{"formula": "SrLaO2At", "sg": "#11", "xc": "HSE06", "calculated direct gap Eg^dir [eV]": 4.07, "calculated Eg (with SOC) [eV]": 3.32, "calculated direct gap Eg,dir with spin-orbit coupling included [eV]": 3.32}
{"formula": "Sr3S2I2", "sg": "#12", "xc": "HSE06", "calculated direct gap Eg^dir [eV]": 4.24, "calculated Eg (with SOC) [eV]": 3.84, "calculated direct gap Eg,dir with spin-orbit coupling included [eV]": 4.10}
{"formula": "Cs3Ca2I2Br5", "sg": "#139", "xc": "HSE06", "calculated direct gap Eg^dir [eV]": 5.36, "calculated Eg (with SOC) [eV]": 5.04, "calculated direct gap Eg,dir with spin-orbit coupling included [eV]": 5.04}
{"formula": "NaLiAl4Si2O10(OH)2", "sg": "#5", "xc": "HSE06", "calculated direct gap Eg^dir [eV]": 7.26, "calculated Eg (with SOC) [eV]": 7.23}
{"formula": "BaCu2Sb2Se6", "sg": "#2", "xc": "HSE06", "calculated direct gap Eg^dir [eV]": 1.00, "calculated Eg (with SOC) [eV]": 0.87, "calculated direct gap Eg,dir with spin-orbit coupling included [eV]": 0.98}
{"formula": "In(SeO4)F", "sg": "#12", "xc": "HSE06", "calculated direct gap Eg^dir [eV]": 4.60, "calculated Eg (with SOC) [eV]": 4.60}
{"formula": "Ac2(CN2)Se2", "sg": "#12", "xc": "HSE06", "calculated direct gap Eg^dir [eV]": 3.88, "calculated Eg (with SOC) [eV]": 3.68, "calculated direct gap Eg,dir with spin-orbit coupling included [eV]": 3.83}
{"formula": "CaInMoF6", "sg": "P-31c", "xc": "HSE06", "calculated direct gap Eg^dir [eV]": 4.10}
{"formula": "RbReO2F4", "sg": "#113", "xc": "HSE06", "calculated direct gap Eg^dir [eV]": 5.11, "calculated Eg (with SOC) [eV]": 4.97, "calculated direct gap Eg,dir with spin-orbit coupling included [eV]": 4.97}
{"formula": "monoclinic Cu2SiS3", "xc": "HSE06", "calculated direct gap Eg^dir [eV]": 2.46, "calculated Eg (with SOC) [eV]": 2.45, "measured": "band gap = 2.56 eV (powder)"}
{"formula": "Rb2HPO4·2H2O", "sg": "#14", "xc": "r²SCAN", "calculated direct gap Eg^dir [eV]": 5.50}
{"formula": "C18H26Lu2N2O20", "sg": "#2", "xc": "HSE06", "calculated direct gap Eg^dir [eV]": 4.83, "calculated Eg (with SOC) [eV]": 4.71}
{"formula": "TlMnIn2O6", "sg": "P1", "xc": "HSE06", "calculated direct gap Eg^dir [eV]": 1.58, "calculated Eg (with SOC) [eV]": 1.59}
{"formula": "Rb2TlZrOF5", "sg": "I4mm", "xc": "HSE06", "calculated direct gap Eg^dir [eV]": 5.32, "calculated Eg (with SOC) [eV]": 5.06, "calculated direct gap Eg,dir with spin-orbit coupling included [eV]": 5.08}
{"formula": "Ce2YTiN5", "sg": "#36", "xc": "HSE06", "calculated direct gap Eg^dir [eV]": 2.30, "calculated Eg (with SOC) [eV]": 2.21}
{"formula": "Sr2Sb2Se5", "sg": "#46", "xc": "HSE06", "calculated direct gap Eg^dir [eV]": 0.76, "calculated Eg (with SOC) [eV]": 0.66, "calculated direct gap Eg,dir with spin-orbit coupling included [eV]": 0.69}
{"formula": "Na2RuBr6", "sg": "#14", "xc": "HSE06", "calculated direct gap Eg^dir [eV]": 1.68}
{"formula": "RbLaO2", "sg": "#194", "xc": "HSE06", "calculated direct gap Eg^dir [eV]": 5.03, "calculated Eg (with SOC) [eV]": 4.95}
{"formula": "K4OsO4", "sg": "C2/m", "xc": "HSE06", "calculated direct gap Eg^dir [eV]": 2.17}
{"formula": "YScSi4CN6", "sg": "#186", "xc": "HSE06", "calculated direct gap Eg^dir [eV]": 3.39, "calculated Eg (with SOC) [eV]": 3.38}
{"formula": "Rb2CuGeCl5", "sg": "#36", "xc": "HSE06", "calculated direct gap Eg^dir [eV]": 2.86, "calculated Eg (with SOC) [eV]": 2.77}
{"formula": "Li3USn2Se6", "sg": "#12", "xc": "r²SCAN", "calculated direct gap Eg^dir [eV]": 0.72, "calculated Eg (with SOC) [eV]": 0.53}
{"formula": "AlTa4Te6Se2", "sg": "Imm2", "xc": "r²SCAN+rVV10", "calculated direct gap Eg^dir [eV]": 0.22, "calculated Eg (with SOC) [eV]": 0.20}
{"formula": "InNpSnCl6", "sg": "#163", "xc": "r²SCAN+rVV10", "calculated direct gap Eg^dir [eV]": 1.85, "calculated Eg (with SOC) [eV]": 1.70}
{"formula": "Y3O3S", "sg": "R-3", "xc": "HSE06", "calculated direct gap Eg^dir [eV]": 1.79, "calculated Eg (with SOC) [eV]": 1.39}
{"formula": "BaZnSbI", "sg": "#166", "xc": "HSE06", "calculated direct gap Eg^dir [eV]": 0.37, "calculated Eg (with SOC) [eV]": 0.15, "calculated direct gap Eg,dir with spin-orbit coupling included [eV]": 0.17}
{"formula": "RbCaI3", "sg": "#63", "xc": "r²SCAN+rVV10", "calculated direct gap Eg^dir [eV]": 4.08, "calculated Eg (with SOC) [eV]": 3.69}
{"formula": "BiGaCl4", "sg": "#15", "xc": "HSE06", "calculated direct gap Eg^dir [eV]": 3.64, "calculated Eg (with SOC) [eV]": 2.66, "calculated direct gap Eg,dir with spin-orbit coupling included [eV]": 2.81}
{"formula": "BaCu(CO3)F2", "sg": "#57", "xc": "HSE06", "calculated direct gap Eg^dir [eV]": 3.99}
{"formula": "C11H9FN2O3", "sg": "#2", "xc": "HSE06", "calculated direct gap Eg^dir [eV]": 4.42, "calculated Eg (with SOC) [eV]": 4.42}
{"formula": "trirutile Fe2TeO6", "xc": "HSE06", "calculated direct gap Eg^dir [eV]": 3.34, "calculated Eg (with SOC) [eV]": 3.31}
{"formula": "Rb3Tm(BO3)2", "sg": "#164", "xc": "r²SCAN", "remark": "4f levels left out", "calculated direct gap Eg^dir [eV]": 3.28}